| Formula | Symmetry | System | Method | Result | experimental value |
|---|---|---|---|---|---|
| InZr₃ | I4/mmm | - | PBE, from the Fermi surface | ⟨ωp⟩ 3.65 eV | - |
| Ba₂KO₁₀Ta₃ | Amm2 | - | r2SCAN | effective mass of electrons 0.45 m₀ | - |
| A15 Nb₃Sb | - | - | r2SCAN | formation energy from the elements -0.4 eV/atom | - |
| P₇V₁₂Zr₂ | P6̄ | - | PBEsol | D_calc 6.11 g cm⁻³; N(EF) 0.59 per eV per atom | - |
| HfLi₂P₂ | P3̄m1 | - | r2SCAN | maximum phonon frequency ω_max at the Gamma point (no NAC) 430 1/cm; minimum optical vibrational frequency 149 1/cm; root-mean-square vibrational frequency 293 1/cm | - |
| Ga₄ScV₂ | I4/mmm | - | r2SCAN | D_calc 6.45 g cm⁻³; decomposition energy (negative if stable) -66 meV atom⁻¹; cohesive energy per atom 4.04 eV/atom; N(EF) 0.42 per eV per atom | - |
| Y2Po3O9 | C2 | - | r2SCAN, of the electrons alone, at long wavelengths | n 2.300; birefringence 0.093 | - |
| ZrB2O4F2 | Fmm2 | - | HSE06, of the electrons alone, at long wavelengths | birefringence 0.247; n 1.623 | - |
| B₂C₆La | Cmmm | - | r2SCAN | net spin moment 0.0 μB/atom | - |
| Al₄Ga₂O₉ | P3̄c1 | temperature: 300, bands: hse06, carriers: holes, doping: 19 | AMSET (r2SCAN's bands fitted to HSE06's, with spin-orbit coupling) | ratio of POP to total scattering rate for holes in the pristine crystal at T = 300 K 92 %; S (AMSET, p = 10¹⁹ cm⁻³, T = 300 K) 501 uV/K | - |
| NaNbS₂ | P6₃/mmc | - | r2SCAN | high-frequency relative permittivity 10.65; minimum optical phonon frequency at q = 0 55 1/cm; highest Γ-point phonon frequency including LO–TO splitting 417 1/cm | - |
| Nb₃Zr | P4/nmm | - | PBEsol | formation energy from the elements 0.0 eV/atom | - |
| MoSe₄Te₂W₂ | Amm2 | - | HSE06 | calculated smallest direct gap 1.70 eV | - |
| Hg2O | P3121 | - | HSE06 | calculated smallest direct gap 1.30 eV | - |
| Sc₂Se₃ (scandium sesquiselenide) | P3̄1m | - | r2SCAN | high-frequency relative permittivity 8.93; minimum optical vibrational frequency 85 1/cm; highest Γ-point phonon frequency including LO–TO splitting 347 1/cm; greatest of the three principal refractive indices 2.99; max. principal BEC of Sc 7.34 e | - |
| HgCrO4 | Pmn21 | - | the Bethe-Salpeter equation (on r2SCAN's bands) | BSE binding energy of the lowest singlet exciton 1.133 eV; energy of the first bright exciton relative to the lowest singlet exciton 163 meV; energy of the first non-dark singlet exciton relative to the lowest singlet 163 meV; first bright exciton's total oscillator strength 0.40 per nm³; f_osc (first bright exciton, optimal polarization) 1.2 per nm³; energy of the lowest singlet exciton relative to the lowest triplet 282.4 meV | - |
| CInLu₂ | P6₃/mmc | wavelength: 633, thickness: 10 | PBEsol | minimum ħω_p over polarizations 0.84 eV; reflectance at 633 nm 53 %; LSPR quality factor −ε′/ε″ (λ = 633 nm) 0.06; L* 75; color coordinate a* -1; b* 14 | - |
| CNTi₂ | R3̄m | - | LDA | absorption length at 30.4 nm (TDDFT) 14.7 nm; absorption length at 58.4 nm (TDDFT) 5.8 nm; TDDFT reflectance at 30.4 nm 0.89 %; TDDFT reflectance at 58.4 nm 25.6 % | - |
| AlAu₂Ti₂ | I4/mmm | wavelength: 300, thickness: 10 | PBEsol | minimum ħω_p over polarizations 2.54 eV; middle principal plasma frequency normalised by the highest 1; reflectance at 300 nm 51 %; LSPR quality factor −ε′/ε″ (λ = 300 nm) 0.38; L* 85; color coordinate a* 0.00 | - |
| Br₂Li₃N₃ | C2 | - | r2SCAN | formation energy from the elements -0.9 eV/atom | - |
| Nb3As2Se5 | I4mm | - | r2SCAN | D_calc 7.12 g cm⁻³; decomposition energy (negative if stable) 62 meV atom⁻¹; cohesive energy per atom 4.55 eV/atom | - |
| BeCSc | P6₃/mmc | - | PBE | formation energy from the elements -0.5 eV/atom | - |
| O4-type lithium cobaltate | - | element: Co | PBEsol+U+V | mean Hubbard parameter U from linear-response calculations 8.35 eV; average metal–ligand intersite Hubbard V from linear response 1.08 eV; fraction of d character at the top of the valence band in PBEsol+U+V 9 % | - |
| NNb₂S₂ | P3̄m1 | - | r2SCAN, from the Fermi surface | ⟨ωp⟩ 3.91 eV | - |
| AuCs₃Te₂ | R3̄c | - | r2SCAN+rVV10 | net spin moment 0.0 μB/atom | - |
| Sn3SiS2F6 | P31m | - | r2SCAN+rVV10 with independent particles and HSE06's gap, at long wavelengths | zero-frequency birefringence at the independent-particle level 0.113; independent-particle refractive index in the long-wavelength limit 2.34 | - |
| InCrHf2Se6 | R-3 | - | r2SCAN | formation energy from the elements -1.2 eV/atom | - |
| BiO₈Pa₂Sb | I4̄m2 | - | r2SCAN, of the electrons alone, at long wavelengths | n 2.620; birefringence 0.061 | - |
| GeF4 | I-43m | - | r2SCAN | volume per atom 16 Å³ per atom | volume 16.50 Å³/atom (diffraction) |
| B₄Co₄Gd | P4₂/n | - | a learned potential, Reuss's bound at 300 K, on a structure that the potential relaxed and DFT didn't | Reuss-averaged bulk modulus BR at 300 K (ML potential) 205.1 GPa | - |
| Cd₄N₂Te | R3 | - | r2SCAN | net spin moment 0.0 μB/atom | - |
| As₂CaO₇Sr | C2 | - | HSE06 | calculated band-gap energy 5.6 eV | - |